According to SevenNet-0 (machine-learned potential), IrNiSi$_{2}$ (Pmc2$_{1}$) has a formation energy of -0.64 eV/atom. At the PET-OMat-S (machine-learned potential) level, Nb$_{2}$W$_{2}$Mo (Cm) shows a formation energy of -0.05 eV/atom. At the DFT (PBE) level, HfNiSi (F-43m) shows a lattice constant a of 5.784 Å, a density of 9.107 g/cm³, a mean distance to the nearest neighbour of 2.504 Å and a mean distance from Si to its 4 nearest neighbours of 2.504 Å. According to PBE+D3(BJ), the (11-20) surface of PbSiGe2 (R3m) (6.2 Å film) has a density of states within about 0.2 eV of the Fermi level of 0.545 states/eV per atom. At the BLYP level, AgCu$_{2}$Sn (Cmcm) (remark: doubtful) shows a density of states within about 0.2 eV of the Fermi level of 0.267 states/eV per atom. According to DFT (PBE), Ga substituting for Si in Cr3Si (Pm-3n) (25% Ga) has a lattice constant a of 4.533 Å, a mean distance from the doped site to its 12 nearest neighbours of 2.560 Å and a change in volume per atom of 1.340 %. According to DFT (PBE), the (11-20) surface of Al2PSb (P3m1) (8.2 Å film) (remark: doubtful: it includes the strain energy of another functional's geometry) has a surface energy of 0.46 J/m2. At the HSE06 hybrid DFT level, TaVO$_{5}$ (0 1 0) (P2$_{1}$/m) (3.7 Å film) shows a computed band gap of 3.28 eV. At the DFT (PBE) level, the (001) surface of MnFeO2 (I41/amd) (6.7 Å film) shows a work function of 3.31 eV. At the DFT-LDA level, a free-standing 2D crystal of chromium sulfide bromide (Pmmn) (1 layer) shows a formation energy of -0.88 eV/atom. At the DFT (PBE) level, Sr$_{2}$ZrTiO$_{6}$ (1 0 0) (I4/m) (5.7 Å film) shows a mean distance to the nearest neighbour of 2.024 Å, a distance between the film's outermost nuclei of 4.818 Å and a shortest distance between two atoms of 1.776 Å. According to mBJ, Sr2NiWO6 (I4/m) has a largest spin moment on one atom of 1.791 μB. As measured, it has an ordered moment of 1.9 μB (tetragonal B-site ordered double perovskite, for Ni, 1.5 K, neutron powder diffraction). At the DFT (PBE) level, a free-standing 2D crystal of BC$_{15}$ (close pair) shows an ionization energy of 5.20 eV. According to MS2, the (11-20) surface of Pb2SSe (R-3m) (4.3 Å film) has an ionization energy of 4.90 eV. According to HSE03, a free-standing 2D crystal of InGaSSe (R3m) (1 layer) has a computed band gap of 2.06 eV. According to DFT-LDA, InAlO$_{3}$ (R3c) has a formation energy of -2.56 eV/atom.